First-principles data

[PBE+U] TiHfSr2O6 (P4/mmm, #123), -0.5% uniaxial strain parallel to [100] (remark: doubtful): hole effective mass (harmonic mean over directions) = 1.234 mₑ
[PBEsol] BiSbSeTe2, isolated sheet, uniaxial Δa/a_0 = +3% at fixed transverse dimensions, with a the shortest lattice vector (remark: doubtful): hole effective mass (harmonic mean over directions) = 0.624 mₑ
[PBE+D4] AlB3N4 (Imm2, #44), under 2 GPa (remark: doubtful): hole effective mass (harmonic mean over directions) = 1.124 mₑ
[PBE] delafossite copper aluminum oxide (R-3m, #166), under biaxial strain of +1.6% in the (0001) plane (remark: doubtful): hole effective mass (harmonic mean over directions) = 2.833 mₑ; vs expt.: unstrained CuAlO2 (delafossite 3R, R-3m): hole mass = 0.9 m_e (single crystal, in the basal plane, 300 K, ARPES)
[rSCAN] Li6AsO5Cl (F-43m, #216) (remark: doubtful): hole effective mass (harmonic mean over directions) = 2.872 mₑ
[revPBE] TiSiC2 (P3m1, #156): hole effective mass (harmonic mean over directions) = 0.690 mₑ
[r2SCAN] AlGaPSb (Pmm2, #25): hole effective mass (harmonic mean over directions) = 0.178 mₑ
[r²SCAN+D4] bismuth monobromide (BiBr) (C2/m, #12): hole effective mass (harmonic mean over directions) = 0.468 mₑ
[rev-vdW-DF2] ferroelectric orthorhombic hafnium oxide, -1.6% uniaxial strain parallel to [010]: hole effective mass (harmonic mean over directions) = 1.915 mₑ, energy relative to the unstrained structure = 2.955 meV atom⁻¹, σ_uniaxial (tensile > 0) = -5.173 GPa
[rev-vdW-DF2] Ga3AlB2N6 (Cm), at 2.5 GPa (remark: doubtful): hole effective mass (harmonic mean over directions) = 0.714 mₑ
[RPBE] rutile SnO2 (P42/mnm): hole effective mass (harmonic mean over directions) = 1.511 mₑ
[PBEsol] ZnMgTe2 (P3m1, #156), biaxially strained by +2.4% in the (0001) plane, cell otherwise fixed: hole effective mass (harmonic mean over directions) = 0.289 mₑ, energy relative to the unstrained structure = 8.870 meV atom⁻¹, mean in-plane stress (negative in compression) = 2.084 GPa
[r2SCAN] Ti2LaKO6 (P4/mmm, #123) (remark: doubtful): hole effective mass (harmonic mean over directions) = 1.143 mₑ
[rev-vdW-DF2] germanium tetrabromide (GeBr4) (P21/c, #14), under 3 GPa (remark: doubtful): hole effective mass (harmonic mean over directions) = 0.841 mₑ
[PBE+D3(BJ)] Mo2SSe3 (P3m1, #156), under +4.5% shear between [1-100] and [11-20]: hole effective mass (harmonic mean over directions) = 0.883 mₑ, energy relative to the unstrained structure = 9.154 meV atom⁻¹, shear stress τ = 3.413 GPa
[r²SCAN+rVV10] NbBiPb2O6 (Amm2, #38): hole effective mass (harmonic mean over directions) = 0.630 mₑ
[PBE] NbTaLi2O6 (C2, #5), +1% uniaxial strain parallel to [010]: hole effective mass (harmonic mean over directions) = 1.566 mₑ, energy relative to the unstrained structure = 0.462 meV atom⁻¹, σ_uniaxial (tensile > 0) = 1.565 GPa
[PBE+D3(BJ)] Ga8Te3Se3S2 (Pm, #6), under +2.25% shear between [100] and [010]: hole effective mass (harmonic mean over directions) = 0.219 mₑ, energy relative to the unstrained structure = 1.279 meV atom⁻¹, shear stress τ = 0.709 GPa
[PBE+D3(BJ)] Mo4SSe7 (Cm, #8), under 2 GPa: hole effective mass (harmonic mean over directions) = 0.831 mₑ
[PBEsol] TeSnO4 (Cmmm): hole effective mass (harmonic mean over directions) = 0.604 mₑ
[TPSS] antifluorite potassium hexachloroplatinate: hole effective mass (harmonic mean over directions) = 2.820 mₑ
[revPBE] Al2BiLaO6 (I-42m, #121): hole effective mass (harmonic mean over directions) = 1.259 mₑ
[r2SCAN] ScAl2GaO6 (R3), +1.12% shear strain between [1-100] and [0001] (remark: doubtful): hole effective mass (harmonic mean over directions) = 4.207 mₑ
[LDA] SnSi5C6 (C2, #5), under 15 GPa: hole effective mass (harmonic mean over directions) = 0.565 mₑ
[r2SCAN] PtTiS4 (C2/m, #12): hole effective mass (harmonic mean over directions) = 0.834 mₑ
[LDA] TaAu3S2Te2 (Cmm2, #35), under biaxial strain of -1.6% in the (010) plane: hole effective mass (harmonic mean over directions) = 0.262 mₑ, energy relative to the unstrained structure = 4.073 meV atom⁻¹, mean in-plane stress (negative in compression) = -1.552 GPa
[r2SCAN] AlGa3InP5 (R3m, #160), biaxially strained by +2.25% in the (0001) plane, cell otherwise fixed: hole effective mass (harmonic mean over directions) = 0.273 mₑ, energy relative to the unstrained structure = 13.13 meV atom⁻¹, mean in-plane stress (negative in compression) = 4.160 GPa
[r²SCAN+D4] LiRbClBr (R3m, #160) (remark: doubtful): hole effective mass (harmonic mean over directions) = 1.489 mₑ
[LAK] HgRb2F4 (I4/mmm, #139): hole effective mass (harmonic mean over directions) = 0.875 mₑ
[PBEsol] TiSrN2 (P4/nmm, #129), under 15 GPa: hole effective mass (harmonic mean over directions) = 0.275 mₑ
[rSCAN] cubic LaAlO3 (Pm-3m), +1.2% biaxial strain in the (111) plane: hole effective mass (harmonic mean over directions) = 0.925 mₑ
[LAK] SnHf2Sr3O9 (P4/mmm, #123), under 7.5 GPa: hole effective mass (harmonic mean over directions) = 1.312 mₑ